Crystal  Space group  Case  Theory  Remark  Result  lab value
α-CdSO4 (100)  Pmn21, No. 31  16.3-Å-thick slab  DFT (PBE)  -  electron affinity 4.59 eV  -
GaAs  -  (10-10) film, about 10 Å thick, with Sb for the outermost As  r2SCAN meta-GGA  -  ionization energy 4.26 eV  -
Ge2SiN4  P21/m  (010) surface, 4.6 Å film  HSE06@PBE  -  calculated smallest direct gap 1.661 eV  -
GaAl2In3P3As3  Cm, No. 8  -  PET-OMAD-S (machine-learned potential)  -  bulk modulus 64 GPa  -
YSi2TaO8  I-4m2  -  DFT (PBE)  -  volume 11.3 Å³/atom  -
cubic Rb2TeBr6  -  V_Br[0], periodic cell with 36 atoms  HSE06@PBE  -  calculated widest gap near the Fermi level 1.278 eV; calculated gap between filled and empty levels 1.278 eV; net spin moment of the cell 0.999 μB; largest spin moment on one atom 0.271 μB  undoped Rb2TeBr6 (Fm-3m): optical gap = 2.0 eV (300 K, diffuse reflectance)
ZnCdCs6Br10  I-42m, No. 121  Cs_i[0], periodic cell with 36 atoms  HSE06 hybrid DFT  -  calculated widest gap near the Fermi level 2.704 eV; calculated gap between filled and empty levels 1.100 eV; net spin moment of the cell 1 μB; largest spin moment on one atom 0.269 μB  -
Al2GaP2As  Imm2, No. 44  -  PET-MAD-S 1.6 (machine-learned potential)  -  formation energy -0.63 eV/atom  -
Ta2K3CsCl12  P-4m2, No. 115  -  PET-OMat-S (machine-learned potential)  -  formation energy -1.81 eV/atom  -
ordered Sc0.5Al0.5N  Cm, No. 8  Sr_Sc (site 2 of 3), with 16.7% strontium  HSE06 hybrid DFT  -  calculated widest gap near the Fermi level 2.827 eV; calculated gap between filled and empty levels 0.455 eV; net spin moment of the cell 1 μB; largest spin moment on one atom 0.493 μB  -
Ta5NbN6  Cm  neutral N interstitial, 24-atom cell  DFT (PBE)  -  density of states within about 0.4 eV of the Fermi level 0.101 states/eV per atom  -
3C-SiC  -  Ga_Si, on 1 of 27 sublattice sites  r2SCAN+D3(BJ)-ATM  -  substitution energy 2.73 eV  -
PdNiSi2  Pmn21  -  DFT (PBEsol)  -  lowest optical phonon at the zone centre (negative if imaginary) 109.6 cm⁻¹  -
Hf3CN2  P-3m1, No. 164  B_N, with 25% boron  r2SCAN meta-GGA  -  density of states within about 0.4 eV of the Fermi level 0.261 states/eV per atom  -
B2 ScRu  Pm-3m  (110) surface, 4.5 Å film  DFT (PBE)  -  surface energy 1.84 J/m2  -
AlBAsSb  R3m, No. 160  V_As[0], periodic cell with 28 atoms  DFT (PBE)  -  largest shift of a host atom 0.472 Å  -
GeTe  -  film, in (10-10) orientation,, around 7 Å in thickness  DFT (PBE)  -  electron affinity 4.12 eV  -
CuPt-type In0.5Al0.5P (11-20)  -  4.0-Å-thick slab  HSE06 hybrid DFT  -  ionization energy 6.21 eV  -
TiC (0001)  P63/mmc, No. 194  4.3-Å-thick slab  rVV10  doubtful: it includes the strain energy of another functional's geometry  surface energy 1.81 J/m2  TiC (Fm-3m): mean surface energy = 1.19 J/m² (face)
AuInGa  F-43m  Al substituting for In, 1 in 8  PET-OMAD-S (machine-learned potential)  -  substitution energy -0.37 eV  -
Sb3GaSeS3Te2  -  2D slab  DFT-LDA  doubtful  ionization energy 5.11 eV  -
ordered Si0.5Ge0.5  Cm, No. 8  In_Si (site 3 of 5), on 1 of 15 sublattice sites  revPBE  -  calculated widest gap near the Fermi level 0.518 eV; calculated gap between filled and empty levels 0.000 eV  Si0.5Ge0.5 (alloy, amorphous): optical gap = 1.45 eV (film, hydrogenated a-Si,Ge:H, about 50 at.% Ge, glow discharge, Tauc plot)
AlGa3O6  R3  Sn substituting for Al, 1 in 4  DFT (PBEsol)  -  lattice constant a 5.019 Å; lattice constant c 13.51 Å; mean distance from the doped site to its 6 nearest neighbours 2.095 Å; change in volume per atom 4.158 %  -
NbTl3Se4  I-43m, No. 217  Ti_Nb, on 1 of 4 sublattice sites  DFT (PBE)  -  lattice constant a 7.988 Å; mean distance from the doped site to its 4 nearest neighbours 2.413 Å; change in volume per atom -1.973 %  -
Al3GaP4  P-43m  -  CHGNet 0.3.0 (machine-learned potential)  -  volume 20.9 Å³/atom  -
FeGa3  P42/mnm  -  SCAN  doubtful: it includes the strain energy of another functional's geometry  formation energy -0.19 eV/atom  formation enthalpy = -99.2 kJ/mol (powder, 298 K, direct synthesis calorimetry)
TiMg4Sr  P-6m2, No. 187  -  DFT-LDA  -  spin polarisation near the Fermi level -5.78 %; largest spin moment on one atom 0.683 μB  -
Ni3CoB2 (110)  Fmm2, No. 42  7.2-Å-thick slab  DFT (PBEsol)  -  surface energy 2.81 J/m2  -
Sc5InN6  C2/m  -  DFT (PBE)  doubtful: it includes the strain energy of another functional's geometry  formation energy -1.74 eV/atom  -
monoclinic HfO2 (001)  -  10.6-Å-thick slab  DFT (PBE)  -  ionization energy 7.14 eV  -
AlGaZnO4  Imma, No. 74  -  DFT (PBEsol)  -  density 5.394 g/cm³; mean distance to the nearest neighbour 1.937 Å; lattice constant a 5.774 Å; lattice constant b 5.849 Å; lattice constant c 8.243 Å; mean distance from Ga to its 6 nearest neighbours 1.988 Å  -
InAl2Sc5N8  Cmm2, No. 35  -  DFT (PBEsol)  -  mean distance from In to its 6 nearest neighbours 2.256 Å  -